DFT results

When Zr6OsPd2 (P-62m) is calculated with DFT-PBEsol, the volume is 19.6 Å³ per atom.
We ran DFT-r2SCAN on BCs$_{4}$I$_{3}$Te$_{2}$ (No. 12) and found that its volume is 46.7 Å³ per atom.
We ran DFT-r2SCAN on BiSc$_{3}$ (No. 194) and found that its volume is 23.6 Å³ per atom.
When tetragonal VKRb2Cl5 (P4/mmm, tetragonal) is calculated with r²SCAN+rVV10, the volume is 29.1 Å³ per atom.
We ran DFT-PBE on TlTaS3 (Pnma) and found that its volume is 24.5 Å³ per atom. Measurements on it find a volume of 22.97 Å³/atom (diffraction).
We ran r²SCAN+rVV10 on PdS$_{2}$ (No. 9) and found that its volume is 19.6 Å³ per atom. When PdS2 (Pbca) is measured, the volume is 18.99 Å³/atom (diffraction).
When Co2Cu (P-3m1) is calculated with DFT-r2SCAN, the volume is 11.0 Å³ per atom.
We ran r²SCAN+U on Sr2CrWO6 (P21/c) and found that its volume is 12.1 Å³ per atom.
When H$_{5}$I$_{2}$NSi (No. 31) is calculated with r²SCAN+D4, the volume is 20.1 Å³ per atom.
We ran r²SCAN+rVV10 on Br$_{2}$CTa$_{2}$ (No. 166) and found that its volume is 18.6 Å³ per atom.
When Li7Nb7O8S6 (P3) is calculated with DFT-r2SCAN, the volume is 12.8 Å³ per atom.
We ran r²SCAN+rVV10 on CsGa$_{27}$Ge$_{25}$Te$_{26}$ (No. 146) and found that its volume is 31.1 Å³ per atom.
We ran DFT-r2SCAN on C$_{2}$CaO$_{3}$Tm$_{4}$ (No. 166) and found that its volume is 14.3 Å³ per atom.
We ran DFT-HSE06 on Li15Lu16AuO32 (Pmm2) and found that its volume is 12.2 Å³ per atom.
We ran r²SCAN+D4 on As$_{2}$I$_{4}$ (No. 2) and found that its volume is 39.4 Å³ per atom.
We ran DFT-PBE on BeSnO3 (R-3c) and found that its volume is 10.4 Å³ per atom.
When Fr$_{4}$S$_{5}$Sb$_{2}$ (No. 1) is calculated with r²SCAN+rVV10, the volume is 37.7 Å³ per atom.
When CuVO3 (Cmcm) is calculated with r²SCAN+U, the volume is 13.7 Å³ per atom.
We ran HSEsol on LiP$_{2}$ScSe$_{6}$ (No. 163) and found that its volume is 24.1 Å³ per atom.
We ran HSEsol on Br$_{6}$CuRb$_{2}$Sb (No. 87) and found that its volume is 30.8 Å³ per atom.
We ran r²SCANh on tetragonal O$_{3}$SrTi (No. 140) and found that its volume is 11.8 Å³ per atom. As measured, O3SrTi (I4/mcm) has a volume of 11.84 Å³/atom (diffraction).
When CaGeLi$_{2}$O$_{4}$ (No. 31) is calculated with DFT-r2SCAN, the volume is 11.3 Å³ per atom. In experiments on CaGeLi2O4 (I-42m), the volume is 10.89 Å³/atom (diffraction).
When BeFH (No. 63) is calculated with r²SCAN+rVV10, the volume is 10.3 Å³ per atom.
We ran DFT-r2SCAN on BaGeK$_{2}$S$_{4}$ (No. 5) (NSP calculation) and found that its volume is 27.7 Å³ per atom.
When FeLi$_{2}$O$_{4}$V (No. 8) is calculated with DFT-r2SCAN, the volume is 8.7 Å³ per atom.
We ran DFT-PBE on YbAuZn (P63/mmc) and found that its volume is 21.5 Å³ per atom.
When Na$_{4}$O$_{4}$Sn (No. 2) is calculated with DFT-r2SCAN, the volume is 14.8 Å³ per atom. In experiments on it, the volume is 15.05 Å³/atom (293 K, diffraction).
We ran DFT-r2SCAN on AsB$_{2}$NaO$_{6}$ (No. 163) and found that its volume is 9.8 Å³ per atom.
When FeKN (No. 129) is calculated with r²SCAN+rVV10, the volume is 22.5 Å³ per atom.
We ran r²SCAN+U on F$_{2}$FeO$_{6}$S$_{2}$ (No. 2) and found that its volume is 14.3 Å³ per atom.
When CdCsI$_{3}$ (No. 194) is calculated with DFT-PBE, the volume is 45.8 Å³ per atom.
When LiO$_{8}$Rb$_{2}$Tc$_{2}$ (No. 5) is calculated with DFT-r2SCAN, the volume is 17.3 Å³ per atom.